[DFT (PBE)] palmierite-type Ba3Nb2O8 in R-3m, +3% uniaxial strain along [1-100]: volume = 18 Å³/atom [experimental value: unstrained Ba3Nb2O8 (R-3m): volume = 17.29 Å³/atom (diffraction)]
[DFT (PBEsol)] Pd4Ni3 in R-3m, +3% biaxial strain in the (0001) plane, other dimensions held: magnetic moment = 0.5 μB/atom
[r2SCAN meta-GGA] CoAgAl2 in P4mm, No. 99: calculated band gap = 0.0 eV
[RPBE] filled skutterudite SrFe4Sb12: magnetic moment = 0.1 μB/atom
[MEAM (force field)] Co3Cu2 in P3m1, No. 156, (0001) in-plane biaxial strain of -1%: energy relative to the unstrained cell = 2.379 meV/atom, mean in-plane stress, positive in tension = -3.408 GPa
[DFT (PBEsol)] AlGaAs2 in P-4m2, -1.6% biaxial strain in the (001) plane: lattice constant a = 3.951 Å, lattice constant c = 17.23 Å, density = 4.566 g/cm³, mean distance to the nearest neighbour = 2.442 Å, shortest distance from Ga to its first shell of neighbours = 2.438 Å, longest distance from Ga to its first shell of neighbours = 2.441 Å
[r2SCAN+SOC] In2Ga3As5 in C2: shear modulus (Hill average) = 38.74 GPa, Young's modulus (Hill average) = 97.14 GPa, Poisson's ratio (Hill average) = 0.254, Vickers hardness (empirical estimate) = 5.850 GPa, longitudinal speed of sound in a polycrystal = 4.650 km/s
[MEAM (force field)] MnFeCo3Ni3 in P-4m2, No. 115, +3.6% (001) biaxial strain, out-of-plane dimension fixed: energy relative to the unstrained cell = 35.40 meV/atom, mean in-plane stress, positive in tension = 12.75 GPa
[DFT (PBEsol)] TaPt3 in Pmmn, -3% biaxial strain in the (001) plane: volume = 15 Å³/atom [experimental value: unstrained TaPt3 (Pmmn): volume = 15.39 Å³/atom (diffraction)]
[MACE-MPA-0 (machine-learned potential)] PtCo11 in Pmm2, No. 25, at 10 gigapascals: volume = 11 Å³/atom
[LAK] NaLiAsPN4 in I-4 (remark: doubtful): hole mass (harmonic mean over directions) = 1.422 m_e
[DFT (PBE)] LaBi3 in Pm-3m, No. 221: volume = 32 Å³/atom